Simulation summary

Crystal, Space group, Functional, Net magnetic moment [μB per atom], measured
half-Heusler NbRhSn, -, r²SCAN+rVV10, 0.0, -
orthorhombic Ta-V-W-Al compound Ta4V3W6Al3, #25, r²SCAN, 0.0, -
monoclinic LiGaSi2N4, #7, HSE06, 0.0, -
tetragonal HgAl2CrCl8 (mercury aluminum chromium chloride), #81, r²SCAN+U, 0.0, -
KAg2F6, Aea2, r²SCAN, 0.0, -
MoSbO4, I41md, r²SCAN+U, 0.0, -
tetragonal NiFeReO6 (nickel iron rhenium oxide), #102, r²SCAN+U, 0.3, -
monoclinic AcBi3Fe4O12 (actinium bismuth iron oxide), #6, r²SCAN+U, 0.0, -
trigonal Mg2OF2, #164, r²SCAN+rVV10, 0.0, -
tetragonal Re-Ru-Al compound ReRuAl2, #129, r²SCAN, 0.0, -
hexagonal LuCoGeH2, #187, r²SCAN+rVV10, 0.0, -
rhombohedral Zr-Co compound ZrCo2, #166, r²SCAN, 0.7, -
tetragonal HfFe2Ge2 (hafnium iron germanide), #139, r²SCAN, 0.0, -
monoclinic ReTc2O6 (rhenium technetium oxide), #4, r²SCAN, 0.1, -
Fe3S4, Fd-3m, PBE, 0.3, "saturation moment per atom 0.5343 μB (powder, 5 K, magnetometry)"
trigonal Li2PtF6 (lithium platinum fluoride), #162, r²SCAN+rVV10, 0.0, -
hexagonal LaNb3O6 (lanthanum niobium oxide), #189, r²SCAN, 0.0, -
cubic CsBiF6 (cesium bismuth fluoride), #225, r²SCAN, 0.0, -
monoclinic LaTaO3(TeO3), #11, PBE, 0.0, -
NbRhGe, Pnma, PBE, 0.0, -
monoclinic Cu2PdBr4 (copper palladium bromide), #12, r²SCAN+rVV10, 0.0, -
tetragonal WReAlSi3 (tungsten rhenium aluminum silicide), #99, r²SCAN, 0.0, -
Hf2WOs3, P63/mmc, PBE, 0.0, -
monoclinic KMnS2 (potassium manganese sulfide), #15, r²SCAN, 0.0, -